HSE gives MgN2O4Ti3 (space group #1) a calculated least direct gap of 3.47 eV.
r2SCAN+U gives Ba2F6Ti (space group #61) a largest atomic moment of 1.33 μB, a magnetisation of 0.00 T and a lead of parallel spins over the best other order of -3.9 meV per magnetic atom.
r²SCAN gives the (100) facet of Fe3Mn2O24Sr4Y4Zr3 (space group #14) a surface energy of 1.17 J/m².
r²SCAN gives AuInGa2O6 (space group Cm) a density of 7.32 g/cm³, an energy above competing phases of 172 meV/atom and a cohesive energy of 4.24 eV/atom.
r2SCAN+rVV10 gives Ir2OS3 (space group #62) a volume of 15.1 Å³ per atom.
In experiments on Mg3As2 (cubic, Ia-3), the band gap is 2.6 eV. HSE gives trigonal trimagnesium diarsenide a calculated band gap of 1.53 eV.
r²SCAN predicts that AlIrMn2 (space group #119) has a net moment of 0.01 μB per atom.
In experiments on Ag2Se (P212121), the volume is 19.80 Å³/atom (diffraction). r2SCAN+rVV10 predicts that Ag2Se (space group Pnma) has a volume of 19.2 Å³ per atom.
r2SCAN+rVV10 predicts that the (011) facet of magnesium carbodiimide (space group #62) has an ionization potential of 6.04 eV.
r²SCAN predicts that Pd3Se4 (space group #227) has an energy of formation of -0.33 eV per atom.
r²SCAN gives the (10-13) facet of BeSiSr (space group #194) a work function of 2.73 eV.
r²SCAN predicts that Co4Sn5 (space group #12) (spin-restricted) has an energy of formation of 0.13 eV per atom.
r²SCAN gives RuSi3W2 (space group #143) a density of 10.99 g/cm³, an energy above competing phases of 62 meV/atom, a cohesive energy of 6.35 eV/atom and a states at Fermi level of 0.44 per eV per atom.
r²SCAN gives HMnSiTh (space group #129) an energy of formation of -0.63 eV per atom.
r2SCAN+rVV10 predicts that Bi2S6SnZr (space group #11) has a density of 5.75 g/cm³, an energy above competing phases of 36 meV/atom and a cohesive energy of 4.14 eV/atom.
r²SCAN predicts that tetragonal GaMn2Ni (space group #119) has a net moment of 0.11 μB per atom.
r²SCAN gives CaMgN15Sc2Ti5V6 (space group #5) an energy of formation of -1.59 eV per atom.
r2SCAN+rVV10 gives Mg5SiP2 (space group C2/m) a calculated least direct gap of 1.02 eV.
r²SCAN gives the (10-11) facet of Co3IrS8Zn2 (space group #166) (spin-restricted) an ionization potential of 4.93 eV.
As measured, AlCa3Sb3 (Pnma) has a density of 4.14 g/cm³ (orthorhombic, calculated from X-ray cell). r2SCAN+rVV10 gives AlCa3Sb3 (space group #62) a density of 4.15 g/cm³, an energy above competing phases of -14 meV/atom and a cohesive energy of 3.70 eV/atom.
r2SCAN+rVV10 predicts that AuBiO5S (space group #15) has a net moment of 0.00 μB per atom.
HSE predicts that ordered Rb0.75Li0.25O2 (space group #139) has a calculated band gap of 0.30 eV.
r²SCAN gives Ag2CCrF6O2 (space group #2) (remark: the magnetic order is undecided) a largest atomic moment of 1.71 μB and a magnetisation of 0.13 T.
a test of r2SCAN+U's magnetic order (no splitting calculated) predicts that O4TcTi (space group #13) (remark: not an altermagnet) has a mean altermagnetic splitting in HSE06 of 0.000 eV.